Computed values

At the PET-OMat-S (machine-learned potential) level, Ag5CuSn2 in Pm shows a cell volume per atom of 18.7 A^3/atom.

According to revPBE+D3(BJ), natrite (Na2CO3) (+2.4% biaxial strain in the (100) plane) has a cell volume per atom of 11.8 A^3/atom. In the lab, unstrained Na2CO3 (C2/m) shows a volume of 11.56 Å³/atom (295 K, diffraction).

According to LDA, Al3InN4 in Pm-3m (-1% uniaxial strain along [110]) has a cell volume per atom of 9.4 A^3/atom.

According to r²SCAN, Mn2CrO4 in C2/c, #15 has a cell volume per atom of 10.8 A^3/atom.

According to PBEsol, ordered In0.5Al0.5Sb in P-4m2, #115 has a cell volume per atom of 31.5 A^3/atom.

At the PBE+D3(BJ) level, HgBiO2 in P4mm, #99 shows a cell volume per atom of 17.9 A^3/atom.

At the r2SCAN+D3(BJ) level, InS in R3m shows a cell volume per atom of 26.4 A^3/atom. As measured, InS (Pnnm) has a volume of 23.29 Å³/atom (diffraction).

According to rigid-ion Morse (force field), perovskite SrSnO3 in Pnma, #62 has a cell volume per atom of 13.4 A^3/atom. In experiments on it, the volume is 13.07 Å³/atom (diffraction).

At the PBE+U level, Li3VO3 in Fmm2, #42 shows a cell volume per atom of 10.6 A^3/atom.

At the rev-vdW-DF2 level, ScGe2SbTe5 in P3m1, #156 (-1.5% biaxial strain in the (0001) plane) shows a cell volume per atom of 28.6 A^3/atom.

According to SevenNet-0 (machine-learned potential), FeCo3PdNi3 in P-4m2, #115 (+2.4% uniaxial strain along [001]) has a cell volume per atom of 11.5 A^3/atom.

According to PBEsol, Li2Cd2NSb in R3m, #160 has a cell volume per atom of 18.1 A^3/atom.

According to PET-OMat-S (machine-learned potential), Ga2AlPAs2 in P3m1, #156 has a cell volume per atom of 22.7 A^3/atom.

At the optB88-vdW level, K3Sb in P63/mmc, #194 shows a cell volume per atom of 42.3 A^3/atom. In the lab, it shows a volume of 42.02 Å³/atom (diffraction).

At the PBE level, h-ScN in P63/mmc shows a cell volume per atom of 13.5 A^3/atom. In experiments on ScN (Fm-3m), the volume is 11.46 Å³/atom (diffraction).

At the PBE level, Fe2Co2PtNi3 in Pmm2, #25 shows a cell volume per atom of 11.8 A^3/atom.

At the SevenNet-l3i5 (machine-learned potential) level, RuIrGeSi in P4mm, #99 (-0.5% biaxial strain in the (001) plane) shows a cell volume per atom of 13.9 A^3/atom.

At the TPSS level, InI in Pm-3m, #221 shows a cell volume per atom of 36.3 A^3/atom. Experiment gives InI (Cmcm) a volume of 37.35 Å³/atom (diffraction).

According to PBE, TaSi3C4 in Cm, #8 (+1% biaxial strain in the (100) plane) has a cell volume per atom of 10.9 A^3/atom.

According to PBE+D3(BJ), AlB3P4 in Imm2, #44 has a cell volume per atom of 16.8 A^3/atom.

According to PBEsol, ordered Hf0.25Zr0.75O2 in P-4m2, #115 (-0.8% biaxial strain in the (110) plane) has a cell volume per atom of 10.9 A^3/atom.

According to PBE+U, Ca2CrP2O9 in P21/m, #11 has a cell volume per atom of 12.3 A^3/atom.

At the vdW-DF2 level, PtAg3Sn4 in P2/m, #10 shows a cell volume per atom of 27.0 A^3/atom.

According to SevenNet-0 (machine-learned potential), Mo6PtAl in Pm-3, #200 has a cell volume per atom of 15.6 A^3/atom.